{"formula": "CoLiN", "sg": "Pmn21", "case": "+3% biaxial strain in the (010) plane", "xc": "GGA-PBEsol", "volume [Å³/atom]": 9.6}
{"formula": "rhombohedral chromic chloride", "sg": "R-3", "xc": "LDA", "volume [Å³/atom]": 20.0, "experimental value": "CrCl3 (P3212): volume = 22.60 Å³/atom (diffraction)"}
{"formula": "Cr4RuIr4", "sg": "Imm2", "xc": "r²SCAN", "volume [Å³/atom]": 13.0}
{"formula": "Ag2PtTi", "sg": "P21/m", "xc": "r2SCAN+rVV10", "volume [Å³/atom]": 16.2}
{"formula": "C10Cl4N4S4", "sg": "P21/c", "xc": "rVV10", "volume [Å³/atom]": 16.7}
{"formula": "Pt3Ti2", "sg": "Immm", "xc": "r²SCAN", "volume [Å³/atom]": 15.4}
{"formula": "CoAg2Mo", "sg": "Cmcm", "xc": "MACE-MPA-0 (machine-learned potential)", "volume [Å³/atom]": 15.6}
{"formula": "C8H4As2", "sg": "P21/c", "xc": "HSE06+D3", "volume [Å³/atom]": 16.1}
{"formula": "gallium orthovanadate", "sg": "Pnc2", "xc": "r²SCAN", "volume [Å³/atom]": 9.8}
{"formula": "Si7C", "sg": "Pm", "case": "+3% biaxial strain in the (100) plane", "xc": "Tersoff (force field)", "volume [Å³/atom]": 17.7}
{"formula": "yttrium disilicide", "sg": "C2/m", "xc": "r²SCAN", "volume [Å³/atom]": 19.8, "experimental value": "YSi2 (P6/mmm): volume = 17.53 Å³/atom (diffraction)"}
{"formula": "cesium hexafluororhenate(IV)", "sg": "P-3m1", "xc": "GGA-PBEsol", "volume [Å³/atom]": 18.6}
{"formula": "Nb3Ta5", "sg": "Im-3m", "xc": "r²SCAN", "volume [Å³/atom]": 18.0}
{"formula": "silicon(IV) chloride", "sg": "I-43m", "case": "at 1.5 GPa", "xc": "PBEsol+D3(BJ)", "volume [Å³/atom]": 26.4}
{"formula": "AlCu2", "sg": "I4/mmm", "xc": "GGA-PBEsol", "volume [Å³/atom]": 12.2}
{"formula": "SnZnCu2SSe3", "sg": "P1", "case": "-1.5% uniaxial strain along [001]", "xc": "GGA-PBEsol", "volume [Å³/atom]": 21.7}
{"formula": "alpha-uranyl oxide", "sg": "P-3m1", "xc": "GGA-PBEsol", "volume [Å³/atom]": 12.6, "experimental value": "UO3 (Pm-3m): volume = 17.82 Å³/atom (diffraction)"}
{"formula": "W2FeB2", "sg": "P4/mbm", "case": "+1% uniaxial strain along [001]", "xc": "LDA", "volume [Å³/atom]": 10.1}
{"formula": "BaGe7P10", "sg": "P1", "xc": "PET-MAD-S 1.6+D3(BJ) (machine-learned potential)", "volume [Å³/atom]": 21.6}
{"formula": "Al3Pd4La", "sg": "C2/m", "xc": "GGA-PBEsol", "remark": "doubtful: it relaxed to a cell whose proportions differ from the given one's by over 8%", "volume [Å³/atom]": 17.3}
{"formula": "Al5Ga3As8", "sg": "P1", "xc": "r²SCAN", "volume [Å³/atom]": 22.8}
{"formula": "C23H11F5O2S2", "sg": "P-1", "case": "at 1.5 GPa", "xc": "r2SCAN+D3(BJ)", "remark": "doubtful: the cell isn't fully relaxed", "volume [Å³/atom]": 9.7, "experimental value": "C23H11F5O2S2 (P-1) at ambient pressure: volume = 11.21 Å³/atom (293 K, diffraction)"}
{"formula": "CrCd3", "sg": "Pm-3m", "xc": "LAK", "remark": "not the ground state", "volume [Å³/atom]": 21.7}
{"formula": "aluminium hydride", "sg": "R-3c", "case": "at 20 GPa", "xc": "r²SCAN", "volume [Å³/atom]": 6.2, "experimental value": "AlH3 (Pnnm) at ambient pressure: volume = 9.52 Å³/atom (293 K, diffraction)"}
{"formula": "MoAl", "sg": "Pmma", "xc": "r2SCAN+SOC", "volume [Å³/atom]": 15.2}
{"formula": "AgNiCo8", "sg": "P3m1", "xc": "EAM (force field)", "volume [Å³/atom]": 11.8}
{"formula": "Cu4Cd2S5Se", "sg": "P3m1", "xc": "PET-OMat-S (machine-learned potential)", "volume [Å³/atom]": 20.6}
{"formula": "Mn6S4SeTe", "sg": "Cm", "case": "+1% uniaxial strain along [001]", "xc": "r²SCAN", "remark": "not the ground state", "volume [Å³/atom]": 24.6}
{"formula": "CdZn3Mg4S8", "sg": "C2", "xc": "r²SCAN", "volume [Å³/atom]": 21.7}
{"formula": "Ni2CuSn", "sg": "Ama2", "case": "at 4 GPa", "xc": "PET-OMAD-S (machine-learned potential)", "volume [Å³/atom]": 12.5, "experimental value": "Ni2CuSn (Fm-3m) at ambient pressure: volume = 13.05 Å³/atom (diffraction)"}
{"formula": "InPd2Hf", "sg": "P4/mmm", "case": "+1.6% biaxial strain in the (001) plane", "xc": "r2SCAN+SOC", "volume [Å³/atom]": 18.3}
{"formula": "HgNaS", "sg": "C2/m", "xc": "GGA-PBEsol", "volume [Å³/atom]": 25.3}